formula  space group  theory  volume [Å³ per atom]  experiment
Mn₆Fe₃Co₂Ge  Cmmm  PET-OMat-S (machine-learned potential)  11.7  -
SiN  Pnnm  HSE06  12.4  -
Zr₂O  P4₂/mnm  r2SCAN  16.0  -
AuGaSe₂  Pna2₁  PBEsol  24.2  -
Na₂CdSTe  P3m1  HSE06  26.6  -
RuNi₂Cu₂  R3̄m  SevenNet-0 (machine-learned potential)  12.1  -
FeCuIr4Al8  Pmmm  PBEsol  14.5  -
Nb3V2W3  Cmmm  r2SCAN  16.0  -
Ta₄Ru  I4/m  PET-MAD-S 1.6 (machine-learned potential)  17.0  -
In2AsSb  C2/m  PBEsol  25.0  -
Pt₂CoCu₄  C2/m  r2SCAN  12.8  -
WPdSi  Pnma  PBEsol  14.1  -
MnCr2B4  Immm  PBEsol  7.8  -
Pb₂CdO₂BrCl  P1̄  r²SCAN+rVV10  22.2  -
Ir₂Rh  P4/mmm  r2SCAN  14.0  -
V₂Ir₃Al  P4/mmm  r²SCAN+SOC  13.6  -
Ba₂Cu₂Cr₂TeS₅  Pm  PBEsol  21.0  -
Pb5STe4  R-3m  PBEsol  31.7  -
Ag₂CdSiSeTe₃  Cm  MACE-MPA-0+D3(BJ) (machine-learned potential)  29.5  -
GdGa₃O₆  C2/m  SevenNet-0 (machine-learned potential)  12.9  -
Ca₂BiAsO₆  Cmc2₁  MACE-MPA-0+D3(BJ) (machine-learned potential)  14.8  volume = 14.75 Å³/atom (diffraction)
SrMgZnSb2O8  P3  MS2  17.3  -
BaEuCu₂Ga₄  Amm2  HSE06  22.2  -
ordered Hf₀.₅Zr₀.₅W₂  F4̄3m  r²SCAN+D3(BJ)  18.1  -